Computed values

DFT-r2SCAN gives Ba2Ir2Zn (space group Immm) an average DOS within approximately ±0.2 eV of the Fermi level of 0.692 states/eV per atom, an isotropically averaged Drude plasma energy of 3.397 eV and a ρ_0λ averaged over transport directions of 21.19 10⁻¹⁶ Ω m².
DFT-r2SCAN predicts that MgCd₃S₃Te (space group Pmn2₁) (on the lattice of MgHg3S3Te) has a lowest ω_opt(Γ) (< 0 if imaginary) of 37.15 cm⁻¹.
SCAN+rVV10 predicts that AgHgInS3 (space group Cm) has a ΔE_f of -0.43 eV atom⁻¹.
DFT-PBEsol predicts that RuCoPbO6 (space group P312) has an elastic tensor component C13 of 49.08 GPa, an elastic tensor component C33 of 77.64 GPa, an elastic tensor component C44 of 48.99 GPa, a max. atomic spin moment m_s of 0.543 μ_B, an isotropic Poisson ratio (VRH) of 0.260 and a polycrystalline longitudinal sound velocity of 4.730 km s⁻¹.
vdW-DF gives VB₃ (space group R3̄m) a volume of 8.8 Å³ per atom.
DFT-HSE06 predicts that Ti₂MoAl (space group Ama2) has a volume of 16.0 Å³ per atom.
DFT-PBEsol predicts that GaAl₂As₂Sb (space group I4̄m2) has a lowest ω_opt(Γ) (< 0 if imaginary) of 63.35 cm⁻¹.
DFT-PBEsol predicts that Ga₂AlB₂P₅ (space group R3m) has a lowest ω_opt(Γ) (< 0 if imaginary) of 62.48 cm⁻¹.
HISS predicts that GeSn₃Te₃Se (space group Amm2) has a volume of 30.4 Å³ per atom.
DFT-HSE06 gives Sr₄ZnCdP₂As₂ (space group Pm) a volume of 29.1 Å³ per atom.
DFT-PBEsol predicts that rhombohedral barium titanate (space group R3m) (+1.6% biaxial strain in the (11-20) plane) has a strain-induced change in total energy of 5.178 meV atom⁻¹ and a half-trace of the in-plane stress tensor (compression negative) of 3.903 GPa.
r2SCAN+rVV10 predicts that CoNiGe2Si2 (space group R-3m) has a ΔE_f of -0.25 eV atom⁻¹.
DFT-PBEsol gives ZnAl₂GeN₄ (space group Pm) (remark: without LO-TO splitting) a maximum zone-center phonon frequency (no LO-TO splitting) of 798 cm⁻¹.
rSCAN gives RbK2H2F (space group I4/mmm) a volume of 22.1 Å³ per atom.
rVV10 gives Zr₃Co₆Al₂In (space group Immm) an average DOS within approximately ±0.4 eV of the Fermi level of 0.551 states/eV per atom, a spin polarization around the Fermi energy of 44.45 % and a max. atomic spin moment m_s of 0.619 μ_B.
DFT-r2SCAN gives Ga₂BAs₃ (space group I4̄m2) (-1.5% biaxial strain in the (001) plane) a strain-induced change in total energy of 4.599 meV atom⁻¹ and a half-trace of the in-plane stress tensor (compression negative) of -2.575 GPa.
DFT-r2SCAN predicts that PbZn₃Se₃Te (space group R3m) (remark: doubtful: the gap is so narrow that the bands may be inverted) has a hole effective mass m_h* harmonically averaged over directions of 0.319 m_e.
DFT (LDA) gives GaBr2I (space group P63/mmc) (remark: doubtful: it relaxed to a cell whose proportions differ from the given one's by over 8%) a hole effective mass m_h* harmonically averaged over directions of 1.032 m_e, an elastic tensor component C11 of 13.52 GPa, an elastic tensor component C12 of 8.68 GPa, an elastic tensor component C13 of 23.81 GPa and an elastic tensor component C33 of 82.30 GPa.
DFT-PBEsol predicts that MgB₂SiO₆ (space group R3̄) (remark: doubtful) has a hole effective mass m_h* harmonically averaged over directions of 1.384 m_e.
DFT-PBEsol gives CuAl₇ (space group Pmmm) (on the lattice of AgAl7) an average DOS within approximately ±0.2 eV of the Fermi level of 0.401 states/eV per atom.
PBEsol+U predicts that Mg₂CdZnSe₄ (space group Pmm2) has an electron effective mass m* of 0.14 m_e.
DFT-r2SCAN predicts that CsScS2 (space group R-3m) has a density of 3.859 g/cm³, an average nearest-neighbor distance of 2.834 Å, a lattice parameter a of 3.884 Å, a lattice parameter c of 23.91 Å and an average nearest-neighbor distance at the 6-coordinate Sc site of 2.634 Å.
DFT-HSE06 gives BaCu₃O₄ (space group Cmmm) (remark: doubtful: it includes the strain energy of another functional's geometry) a ΔE_f of -1.26 eV atom⁻¹.
DD-r2SCANH predicts that BaSrPt2O6 (space group Amm2) (on the lattice of BaCaPt2O6) has a calculated energy band gap of 2.51 eV.
DFT-HSE06 predicts that Cu₂InSb₂ (space group P3̄m1) has a volume of 22.3 Å³ per atom.
DFT-PBEsol gives silver aluminum selenide (space group R3̄m) a calculated energy band gap of 0.88 eV. Experimentally, AgAlSe2 (chalcopyrite, I-42d) has a band gap of 2.55 eV.
DFT-r2SCAN gives V₂GaN MAX phase an average DOS within approximately ±0.2 eV of the Fermi level of 0.763 states/eV per atom.
DFT-PBEsol predicts that ordered Mg₀.₇₅Zn₀.₂₅Se (space group Cm) has a ΔE_f of -1.07 eV atom⁻¹.
PET-MAD-S 1.6 (machine-learned potential) gives MgCd₂HgSe₄ (space group I4̄2m) (-2.4% biaxial strain in the (001) plane) a strain-induced change in total energy of 4.390 meV atom⁻¹ and a half-trace of the in-plane stress tensor (compression negative) of -1.032 GPa.
DFT-r2SCAN predicts that Fr2Cd2BrCl5 (space group Amm2) has a hole effective mass m_h* harmonically averaged over directions of 1.291 m_e and a highest Γ-point phonon frequency of the simulation cell of 242.4 cm⁻¹.
DFT-r2SCAN gives cubic titanium disulfide (space group Fd3̄m) (-2.25% biaxial strain in the (110) plane) a volume of 19.1 Å³ per atom. As measured, unstrained TiS2 (C2/m) has a volume of 39.12 Å³/atom (diffraction).
vdW-DF-C09 gives alpha-AuO₂F₆ (at 3 GPa) a volume of 11.5 Å³ per atom. In the lab, AuO2F6 (P-1) at ambient pressure shows a volume of 13.06 Å³/atom (diffraction).